Simulation summary

Calculations on NiPd3Mn4 [I4/mmm] with MACE-MPA-0 (machine-learned potential) (remark: doubtful: it relaxed to a cell whose proportions differ from the given one's by over 8%) yield a G_Hill of 48.10 GPa, a Young's modulus (Voigt–Reuss–Hill average) of 130.7 GPa, a C11 of 250.2 GPa, a C12 of 68.76 GPa, a C13 of 142.6 GPa and a C33 of 176.1 GPa. With CHGNet 0.3.0 (machine-learned potential), we obtain for Mg2Cd3Te5 [I-4m2] a G_Hill of 3.60 GPa, a Young's modulus (Voigt–Reuss–Hill average) of 10.45 GPa, a C11 of 42.31 GPa, a C12 of 32.48 GPa, a C13 of 35.07 GPa and a C33 of 40.54 GPa. With MACE-MPA-0 (machine-learned potential), we obtain for PtAg4 [R-3m] a G_Hill of 35.35 GPa, a Young's modulus (Voigt–Reuss–Hill average) of 95.71 GPa, a C11 of 181.6 GPa, a C12 of 86.75 GPa, a C13 of 69.13 GPa and a C33 of 170.3 GPa. With PET-OMat-S (machine-learned potential), we obtain for NiFe13 [Amm2] a G_Hill of 113.1 GPa, a Young's modulus (Voigt–Reuss–Hill average) of 271.8 GPa, a Poisson's ratio (Hill) of 0.201, a polycrystalline longitudinal elastic wave velocity vl of 5.797 km s⁻¹, a polycrystalline shear wave velocity of 3.545 km s⁻¹ and an elastic-constant Debye temperature TD of 534.9 K. Calculations on MgHg2Zn2Te5 [C222] with PET-OMat-S (machine-learned potential) yield a G_Hill of 16.20 GPa, a Young's modulus (Voigt–Reuss–Hill average) of 42.34 GPa, a max. Γ phonon freq. (computed cell) of 245.7 cm-1, an energy relative to the ordered I-4m2 structure of 0.200 meV atom⁻¹, a Poisson's ratio (Hill) of 0.307 and a polycrystalline longitudinal elastic wave velocity vl of 3.130 km s⁻¹. With LDA, we obtain for ordered Ba0.5Sr0.5SeO4 [P-3m1] a G_Hill of 16.59 GPa, a Young's modulus (Voigt–Reuss–Hill average) of 45.70 GPa, a C11 of 87.17 GPa, a C12 of 52.66 GPa and a C13 of 45.46 GPa. With PET-OMat-S (machine-learned potential), we obtain for CdCa5 [C2/m] a G_Hill of 9.03 GPa, a Young's modulus (Voigt–Reuss–Hill average) of 23.24 GPa, a Poisson's ratio (Hill) of 0.287, a polycrystalline longitudinal elastic wave velocity vl of 3.632 km s⁻¹, a polycrystalline shear wave velocity of 1.984 km s⁻¹ and an elastic-constant Debye temperature TD of 196.4 K. With rev-vdW-DF2, we obtain for GaBNP [C2/m] a G_Hill of 44.41 GPa, a Young's modulus (Voigt–Reuss–Hill average) of 110.5 GPa and a Poisson's ratio (Hill) of 0.244. With PET-MAD-S 1.6 (machine-learned potential), we obtain for Hg2SnSTe2 [P3m1] a G_Hill of 9.16 GPa, a Young's modulus (Voigt–Reuss–Hill average) of 25.00 GPa, a C11 of 63.60 GPa, a C12 of 48.14 GPa, a C13 of 14.62 GPa and a C33 of 31.72 GPa. With PET-OMat-S (machine-learned potential), we obtain for TiCr2NiO6 [R3] a G_Hill of 95.16 GPa, a Young's modulus (Voigt–Reuss–Hill average) of 244.3 GPa, a C11 of 322.6 GPa, a C12 of 136.1 GPa, a C13 of 124.8 GPa and a C33 of 283.9 GPa. Calculations on MgTa4C2As [P-6m2] with PET-OMat-S (machine-learned potential) yield a G_Hill of 91.57 GPa, a Young's modulus (Voigt–Reuss–Hill average) of 225.2 GPa, a C11 of 273.8 GPa, a C12 of 64.96 GPa, a C13 of 82.99 GPa and a C33 of 241.8 GPa. With BLYP, we obtain for ZnSnF6 [R-3] a G_Hill of 22.73 GPa, a Young's modulus (Voigt–Reuss–Hill average) of 57.13 GPa, a C11 of 61.23 GPa, a C12 of 15.35 GPa and a C13 of 33.93 GPa. Calculations on GaAl4BP6 [Cm] with MACE-MPA-0 (machine-learned potential) yield a G_Hill of 40.62 GPa, a Young's modulus (Voigt–Reuss–Hill average) of 105.8 GPa, a Poisson's ratio (Hill) of 0.302, an estimated Vickers hardness (empirical correlation) of 6.134 GPa, a polycrystalline longitudinal elastic wave velocity vl of 7.312 km s⁻¹ and a polycrystalline shear wave velocity of 3.897 km s⁻¹. With MACE-MPA-0 (machine-learned potential), we obtain for InPt2U [Fm-3m] (remark: not the ground state) a G_Hill of 30.19 GPa, a Young's modulus (Voigt–Reuss–Hill average) of 83.75 GPa, a C11 of 172.4 GPa, a C12 of 99.23 GPa, a C44 of 26.55 GPa and a Poisson's ratio (Hill) of 0.387. With Stillinger-Weber (force field), we obtain for ordered CdS0.25Se0.5Te0.25 [P-4m2] a G_Hill of 28.46 GPa, a Young's modulus (Voigt–Reuss–Hill average) of 72.02 GPa, a C11 of 87.60 GPa, a C12 of 26.91 GPa, a C13 of 36.81 GPa and a C33 of 84.22 GPa. Calculations on AlB2-type TaB2 with PET-OMat-S (machine-learned potential) yield a G_Hill of 200.4 GPa, a Young's modulus (Voigt–Reuss–Hill average) of 489.3 GPa, a C11 of 593.9 GPa, a C12 of 134.1 GPa, a C13 of 197.3 GPa and a C33 of 406.7 GPa. Experimentally, TaB2 (P6/mmm) has a shear modulus of 228 GPa (powder) and a Young's modulus of 550 GPa. With MACE-MPA-0 (machine-learned potential), we obtain for ordered Mg0.2Zn0.8S0.6Se0.4 [R3m] a G_Hill of 26.44 GPa, a Young's modulus (Voigt–Reuss–Hill average) of 69.30 GPa, a C11 of 103.7 GPa, a C12 of 43.06 GPa, a C13 of 35.27 GPa and a C33 of 113.4 GPa. With PET-OMat-S (machine-learned potential), we obtain for ordered AlP0.125As0.625Sb0.25 [R3m] a G_Hill of 36.58 GPa, a Young's modulus (Voigt–Reuss–Hill average) of 91.95 GPa, a C11 of 116.2 GPa, a C12 of 37.68 GPa, a C13 of 32.58 GPa and a C33 of 129.6 GPa. With PET-OMAD-S (machine-learned potential), we obtain for SnAuSb [P-43m] a G_Hill of 3.45 GPa, a Young's modulus (Voigt–Reuss–Hill average) of 10.21 GPa, a C11 of 97.55 GPa, a C12 of 71.70 GPa, a C44 of 0.79 GPa and a Poisson's ratio (Hill) of 0.479. Calculations on DyCsO2 [R-3m] with SevenNet-0 (machine-learned potential) yield a G_Hill of 37.34 GPa, a Young's modulus (Voigt–Reuss–Hill average) of 96.55 GPa, a C11 of 162.6 GPa, a C12 of 55.94 GPa, a C13 of 32.64 GPa and a C33 of 138.1 GPa. With SevenNet-0 (machine-learned potential), we obtain for InKCs2Cl4 [Cm] a G_Hill of 3.62 GPa, a Young's modulus (Voigt–Reuss–Hill average) of 9.48 GPa, a Poisson's ratio (Hill) of 0.310, a polycrystalline longitudinal elastic wave velocity vl of 2.102 km s⁻¹, a polycrystalline shear wave velocity of 1.103 km s⁻¹ and an elastic-constant Debye temperature TD of 108.1 K. Calculations on PdSrF6 [R-3] with PBEsol yield a G_Hill of 9.44 GPa, a Young's modulus (Voigt–Reuss–Hill average) of 23.59 GPa, a C11 of 25.37 GPa, a C12 of 3.69 GPa and a C13 of 13.35 GPa. With PET-OMAD-S (machine-learned potential), we obtain for Al3Ga3InAs7 [R3m] (fixed InGa3Al3P7 cell) a G_Hill of 32.51 GPa, a Young's modulus (Voigt–Reuss–Hill average) of 88.50 GPa, a C11 of 156.8 GPa, a C12 of 84.17 GPa, a C13 of 74.88 GPa and a C33 of 173.6 GPa. With LDA, we obtain for Ni7V [Fm-3m] (remark: doubtful) a G_Hill of 109.7 GPa, a Young's modulus (Voigt–Reuss–Hill average) of 288.5 GPa, a C11 of 344.3 GPa, a C12 of 216.4 GPa, a C44 of 157.5 GPa and a Poisson's ratio (Hill) of 0.314.